Simulation summary

At the HSE06@PBE level, the (0001) surface plane of trigonal CaMg₂Sb₂ [P-3m1, no. 164] (film 14.9 angstroms in thickness) shows a theoretical smallest direct gap of 2.318 eV.
As measured, HgS (F-43m) has an optical gap of 0.54 eV (film, absorption edge from transmission and reflection). At the DFT-HSE06 level, the (110) surface of β-HgS [F-43m] (16.6 Å film) shows a theoretical smallest direct gap of 1.068 eV.
According to HSE06@PBE, a slab cut parallel to the (110) plane of disilicon dinitride oxide (approximately 9 Å thick, with P on the outermost N sites) has a theoretical smallest direct gap of 2.947 eV.
According to HSE06@PBE, the (100) surface plane of orthorhombic GeSiO₄ [Pmn2₁, no. 31] (film 8.3 angstroms in thickness) has a theoretical smallest direct gap of 2.970 eV.
According to DFT (LDA), monoclinic W₂Se₃S [Cm, no. 8] has a theoretical smallest direct gap of 1.331 eV.
At the PBE+D3(BJ) level, a two-dimensional (2D) nanosheet of monoclinic Sn₄Se₅S₃ [Cm, no. 8] (1 layer thick) shows a theoretical smallest direct gap of 0.846 eV.
According to HSE06@PBE, the (110) surface plane of thortveitite-type cadmium pyroarsenate (film 5.5 angstroms in thickness) has a theoretical smallest direct gap of 3.991 eV.
At the PBE0@PBE level, the (100) surface plane of tetragonal BaLiTeF [P4/nmm, no. 129] (film 6.7 angstroms in thickness) shows a theoretical smallest direct gap of 3.044 eV.
According to rev-vdW-DF2, the (010) surface plane of monoclinic GeSi₂N₄ [P2₁/m, no. 11] (film 4.4 angstroms in thickness) has a theoretical smallest direct gap of 0.753 eV.
At the HSE06@PBE level, a two-dimensional (2D) nanosheet of monoclinic Mo₂S₃Te [Cm, no. 8] (1 layer thick) shows a theoretical smallest direct gap of 2.022 eV.
According to r2SCAN+D3(BJ), the (11-20) surface plane of trigonal LiCuClBr [P3m1, no. 156] (film 3.9 angstroms in thickness) has a theoretical smallest direct gap of 2.899 eV.
According to rSCAN, the (110) surface plane of zinc blende SiGe [F-43m, no. 216] (15.7-Å-thick slab passivated with hydrogen) has a theoretical smallest direct gap of 1.091 eV.
At the HSE06@PBE level, monoclinic MgZn₂S₃ [Cm, no. 8] shows a theoretical smallest direct gap of 3.762 eV.
At the r2SCAN+D3(BJ)-ATM level, a two-dimensional (2D) nanosheet of monoclinic NbMoReS₆ [Cm, no. 8] (3 monolayers) shows a theoretical smallest direct gap of 1.225 eV.
According to HSE06@PBE, the (110) surface of antifluorite Na2Se [Fm-3m] (14.5 Å film) has a theoretical smallest direct gap of 2.858 eV.
At the DFT-HSE06 level, the (11-20) surface plane of trigonal Mg₂ZnO₃ [P-3m1, no. 164] (film 6.0 angstroms in thickness) shows a theoretical smallest direct gap of 2.835 eV.
When Ga0.75Al0.25As (alloy, F-43m) is measured, the band gap is 1.81 eV (film, 300 K, direct, reflectivity). At the HSE06@PBE level, monoclinic Ga₃AlAs₄ [Cm, no. 8] shows a theoretical smallest direct gap of 1.063 eV.
Experiment gives SiO2 (P42/mnm) an optical gap of 8.75 eV (single crystal, 290 K, optical absorption threshold). According to PBE+D4, orthorhombic silicon dioxide [Pna2₁, no. 33] has a theoretical smallest direct gap of 7.169 eV.
In experiments on SnSe (orthorhombic, Pnma), the smallest direct gap is 1.2 eV (300 K). At the DFT-HSE06 level, NaCl-type tin monoselenide (remark: doubtful: the k-points may have missed a band edge, or a crossing of bands) shows a theoretical smallest direct gap of 0.216 eV.
At the DFT (LDA) level, tetragonal RhTaO₄ [I4₁md, no. 109] shows a theoretical smallest direct gap of 0.744 eV.
According to DFT-HSE06, orthorhombic In₂AlAs₂Sb [Imm2, no. 44] has a theoretical smallest direct gap of 0.686 eV.
When bulk SiC (cubic, F-43m) is measured, the smallest direct gap is 6.0 eV (300 K). According to HSE06@PBE, the (11-20) surface plane of 2H-silicon carbide (10.8-Å-thick slab passivated with hydrogen) has a theoretical smallest direct gap of 3.751 eV.
As measured, bulk MgSb2O6 (P42/mnm) has an optical gap of 4.05 eV (the middle of three measurements from 3.86 to 4.3 eV, at an unstated temperature). According to r2SCAN+D4, the (100) surface plane of tetragonal magnesium antimonate [P4₂/mnm, no. 136] (film 4.7 angstroms in thickness) has a theoretical smallest direct gap of 2.320 eV.
At the DFT (LDA) level, trigonal GaAlPAs [P3m1, no. 156] shows a theoretical smallest direct gap of 1.125 eV.
At the DFT-HSE06 level, rhombohedral ScAlN₂ [R-3m, no. 166] shows a theoretical smallest direct gap of 3.927 eV.
Experiment gives bulk Si3N4 (Fd-3m) a band gap of 4.85 eV (powder, soft X-ray emission and absorption). At the HSE06@PBE level, the (0001) surface plane of beta-silicon nitride (film 4.4 angstroms in thickness) shows a theoretical smallest direct gap of 2.828 eV.
At the DFT-r2SCAN level, a (110) film of CsCl (about 8 Å thick, with Rb for the outermost Cs) shows a theoretical smallest direct gap of 5.118 eV.
At the HSE06@PBE level, the (010) surface of gamma-Y2Si2O7 [P21/c] (16.2 Å film) shows a theoretical smallest direct gap of 5.902 eV.
According to HSE06@PBE, the (11-20) surface plane of rhombohedral GaBP₂ [R3m, no. 160] (film 5.2 angstroms in thickness) has a theoretical smallest direct gap of 1.208 eV.
Experiment gives bulk LiCl (NaCl structure, Fm-3m) a band gap of 9.4 eV. According to HSE06@PBE, the (001) surface of rock-salt LiCl [Fm-3m] (7.7 Å film) has a theoretical smallest direct gap of 7.111 eV.
Experimentally, GaN (P63mc) has a band gap of 3.4 eV (hexagonal). At the HSE06@PBE level, wurtzite GaN [P63mc] shows a theoretical smallest direct gap of 2.903 eV.
At the RPBE+D3(BJ) level, the (001) surface plane of orthorhombic CsAgCl₂ [Cmcm, no. 63] (film 5.8 angstroms in thickness) shows a theoretical smallest direct gap of 2.938 eV.